Calculated properties

TASK predicts that Ge₃Si in Pmma has a computed minimum vertical band gap of 1.157 eV.

GGA-PBEsol predicts that AgCuPO₃ in Pc has a computed minimum vertical band gap of 0.939 eV.

r²SCAN+D3(BJ) gives stannite CCdTS in I4̄2m (uniaxial strain ∥ [100]: -1%) a computed minimum vertical band gap of 0.352 eV. When unstrained Cu2CdSnS4 (tetragonal, I-42m) is measured, the band gap is 1.4 eV.

optB86b-vdW gives Rb4KNaLi2Te4 in I-42m a computed minimum vertical band gap of 2.170 eV.

rev-vdW-DF2 gives Pt₂Hf₂S₃Se₅ in P3m1 (uniaxial strain ∥ [11̄00]: +1%) (remark: doubtful: the gap is so narrow that the bands may be crossed or inverted) a computed minimum vertical band gap of 0.844 eV.

HSE gives SrBaCl₄ in P4/mmm (+2.4% (110) biaxial strain, out-of-plane dimension fixed) a computed minimum vertical band gap of 6.386 eV, a direction-averaged hole mass mh (harmonic mean) of 1.138 m₀, a strain energy Es of 8.200 meV per atom and a mean in-plane stress σ∥ (positive = tensile) of 1.733 GPa.

HSE06+D3(BJ) predicts that C₂₈H₁₆N₂ in C2/c (shear strain of +1.2% between the [010] and [001] directions) has a computed minimum vertical band gap of 2.235 eV, a direction-averaged hole mass mh (harmonic mean) of 5.667 m₀, a strain energy Es of 0.008 meV per atom and a τ_shear of 0.027 GPa.

HSE06+D3(BJ) predicts that In₃Se₂S in P3m1 has a computed minimum vertical band gap of 1.257 eV and a direction-averaged hole mass mh (harmonic mean) of 0.264 m₀.

HSE06+D3(BJ) predicts that C10H8Cl2F2N2Pt in P-1 (at 0.5 GPa) has a computed minimum vertical band gap of 3.732 eV.

LAK gives TiZrCaBaO₆ in P4mm (fixed BaPbZrTiO₆ cell) a computed minimum vertical band gap of 2.647 eV.

mBJ gives Ga₂Ca₂O₅ in Ima2 (uniaxial strain ∥ [010]: +2.4%) a computed minimum vertical band gap of 4.262 eV.

GLLB-SC gives N2O in Pnma (at 6 GPa) a computed minimum vertical band gap of 8.442 eV.

r²SCANh gives Al₄SiC₄ in P6₃mc (+2% uniaxial deformation along [0001], cell otherwise fixed) a computed minimum vertical band gap of 2.751 eV. When unstrained Al4SiC4 (hexagonal wurtzite-type Al4SiC4, P63mc) is measured, the smallest direct gap is 3.2 eV (phase modulated spectroscopic ellipsometry).

HSE predicts that Hf₂Ba₃S₇ in I4/mmm has a computed minimum vertical band gap of 1.807 eV.

HISS predicts that C₁₆H₁₆N₂Te₄ in P1̄ has a computed minimum vertical band gap of 1.314 eV.

r²SCAN50 gives SbAlCl6 in C2/m (-0.5% biaxial strain in the (010) plane) a computed minimum vertical band gap of 7.132 eV.

HSE gives Mg₃STe₂ in Imm2 a computed minimum vertical band gap of 2.954 eV.

r²SCAN+SOC predicts that MgPo (magnesium polonide) in F4̄3m has a computed minimum vertical band gap of 1.012 eV.

HSE06+D3(BJ) predicts that GaInS₃ in Cmc2₁ (+1% uniaxial deformation along [001], cell otherwise fixed) has a computed minimum vertical band gap of 2.861 eV. Measurements on unstrained GaInS3 (P61) find a band gap of 2.73 eV (imaging spectroscopic ellipsometry).

GW (G0W0@PBE) predicts that Al₂GaP₃ in P3m1 (uniaxial strain ∥ [0001]: +0.8%) has a computed minimum vertical band gap of 2.924 eV.

HSE06+D3 gives ScBr2I in C2/m (-2.4% biaxial strain in the (001) plane) a computed minimum vertical band gap of 3.740 eV, a direction-averaged hole mass mh (harmonic mean) of 0.761 m₀, a strain energy Es of 6.094 meV per atom and a mean in-plane stress σ∥ (positive = tensile) of -1.165 GPa.

LAK predicts that Zn₃SbI₃ in Pm has a computed minimum vertical band gap of 1.560 eV.

GGA-PBEsol predicts that Cd₂BeTe₂Se in Cm has a computed minimum vertical band gap of 0.744 eV.

GW (G0W0@r²SCAN) predicts that HfSn2S6 in P-31m has a computed minimum vertical band gap of 1.969 eV.

rVV10 predicts that C₃H₉ClSi in P2₁/m has a computed minimum vertical band gap of 5.615 eV.

HSE predicts that SnMg₄Se₅ in R3̄m (shear strain of +1.12% between the [0001] and [112̄0] directions) has a computed minimum vertical band gap of 1.995 eV and a direction-averaged hole mass mh (harmonic mean) of 0.610 m₀.

HSE predicts that Al₂Ga₄InN₇ in R3m has a computed minimum vertical band gap of 2.147 eV.

EV93 gives ZnPbTe₂ in P3m1 a computed minimum vertical band gap of 1.402 eV.

r²SCAN0 predicts that CrNiF6 in R-3 (-3% biaxial strain in the (0001) plane, other dimensions held) has a computed minimum vertical band gap of 3.818 eV, a maximum local spin moment of 1.828 μB, a strain energy Es of 4.742 meV per atom and a mean in-plane stress σ∥ (positive = tensile) of -2.457 GPa.

AM05 predicts that Na2SiMoN4 in I-4 (+4.5% biaxial strain in the (001) plane, other dimensions held) has a computed minimum vertical band gap of 2.473 eV.

PBE0@PBE gives Mo4SeTe7 in P3m1 (-2.4% biaxial strain in the (0001) plane) a computed minimum vertical band gap of 1.850 eV.

GGA-PBEsol gives rhombohedral perovskite lanthanum aluminum oxide (biaxial ε∥ = -1%, (101̄0) plane) a computed minimum vertical band gap of 3.662 eV. Experiment gives unstrained LaAlO3 (perovskite, R-3c) a band gap of 5.6 eV.